crystal & space group & system & functional & result & measured \\
\hline
L12 Fe3Al & Pm-3m & (221) surface & r2SCAN & work function 4.34 eV & - \\
Li2MgFeO4 & C2221 & - & r²SCAN+U & density 3.77 g/cm³; energy above competing phases 5 meV/atom & - \\
triclinic ZnAuF$_3$ & P-1 & - & r2SCAN & volume 13.3 Å³ per atom & - \\
rhombohedral Zr$_6$MnRu$_3$Zn$_2$O$_2$ & R-3m & double counting: fixed, bands: pbesol, kelvin: 600 & PBEsol+DMFT at 600 K with a fixed double counting & magnetic ions' share of the states at the poorer edge of the gap by DMFT, taken as 0 if there is no gap or a wide band sets it 0.00 % & - \\
orthorhombic yttrium fluoroselenide & Pnma & - & the learned potential PET-MAD, at its own relaxed structure and not DFT's & volume in a learned potential, at its own relaxed structure 21.54 Å³ per atom; formation energy in a learned potential, at its own relaxed structures -3.237 eV per atom; energy above rivals in a learned potential, at its own relaxed structures -6 meV per atom & volume = 21.28 Å³/atom (diffraction) \\
trigonal BaLaNbO$_5$ & P3 & - & r2SCAN & formation energy -3.29 eV per atom & - \\
monoclinic Ni$_5$O$_4$(AsO$_4$)$_2$ & C2 & - & r²SCAN+U & volume 10.6 Å³ per atom & - \\
AlTiMo3N6 & P6322 & - & anisotropic Eliashberg theory in PBEsol & superconducting temperature by anisotropic Eliashberg theory 10.8 K & - \\